At the DFT-PBEsol level, TiTaW2 [Cmm2] shows a mean density of states in a window of roughly ±0.2 eV centred on EF of 1.108 states/eV per atom, an average band velocity magnitude at EF of 3.699 10⁵ m/s, a G_VRH of 75.51 GPa, an E_Hill of 203.7 GPa, a direction-averaged Drude plasma frequency of 5.970 eV and a mean ρ0 × λ over crystal directions of 6.731 10⁻¹⁶ Ω m².

At the PBE+D3(BJ) level, ZnSiN2 [R3m] shows a V/N of 11 Å³/atom.

According to revPBE, ZrMoC [I41md] (lattice parameters set to TiMoC values) has a mean density of states in a window of roughly ±0.2 eV centred on EF of 0.523 states/eV per atom.

At the DFT (LDA) level, TiCu2Ga [Fm-3m] shows a heat of formation of -0.3 eV atom⁻¹.

At the DFT-PBE level, Mg6BiSb3 [Cm] shows a ΔH_mix relative to Mg3Sb2 (P-3m1) and Mg3Bi2 (P-3m1) of 2.031 meV atom⁻¹.

At the DFT (LDA) level, CuAu-ordered In0.5Ga0.5P [P-4m2] shows a V/N of 22 Å³/atom.

According to DFT-PBEsol, SnCdTe2 [P-4m2] has a density of 5.139 g/cm3, a nearest-neighbor distance averaged over all atoms of 2.891 Å, an a of 4.704 Å, a unit cell dimension c of 7.102 Å and an average of the 4 shortest interatomic distances from the Sn site of 3.072 Å.

At the DFT-PBEsol level, ordered CsI0.5Cl0.5 [P4/mmm] shows a bulk modulus of 14 GPa.

At the SevenNet-l3i5 (machine-learned potential) level, OsO2 [P42/mnm] shows a V/N of 11 Å³/atom. Measurements on OsO2 (P42/mnm) find a volume of 10.75 Å³/atom (diffraction).

According to DFT-PBEsol, TaGeSi [P4/nmm] (on the lattice of WGeSi) has a calculated band gap Eg of 0.0 eV. When unstrained TaGeSi (phase not stated) is measured, the band gap is 0 eV (metallic, no gap).

According to DFT-PBEsol, Ga2AlNAs2 [I-4m2] has a stiffness matrix element C44 of 54.75 GPa, a Poisson's ratio from the Hill-averaged bulk and shear moduli of 0.282, a Vickers hardness predicted by an empirical model of 6.965 GPa, a polycrystalline longitudinal sound velocity of 5.534 km s⁻¹, a S-wave velocity of the polycrystalline material of 3.048 km s⁻¹ and a θD from elastic constants of 383.0 K.

At the PET-OMAD-S (machine-learned potential) level, ordered ZnS0.5Te0.5 [P-4m2] shows a G_VRH of 28.77 GPa, an E_Hill of 74.38 GPa, a stiffness matrix element C11 of 112.1 GPa, a stiffness matrix element C12 of 24.13 GPa, a stiffness matrix element C13 of 44.80 GPa and a stiffness matrix element C33 of 86.70 GPa.

At the DFT-PBEsol level, Cs4Cl3F [Pm-3m] shows a θD from elastic constants of 140.8 K.

At the DFT-PBE level, ordered Mg0.5Zn0.5Se [R3m] shows a min. optical phonon freq. at Γ (imag. as negative) of 53.81 1/cm.

At the r²SCAN+rVV10 level, TiTa2Ru3 [P4/mmm] (remark: doubtful: it includes the strain energy of another functional's geometry) shows a heat of formation of -0.5 eV atom⁻¹.

At the PBE+rVV10L level, rock-salt SnSb shows a V/N of 29 Å³/atom. Experiment gives it a volume of 28.79 Å³/atom (diffraction).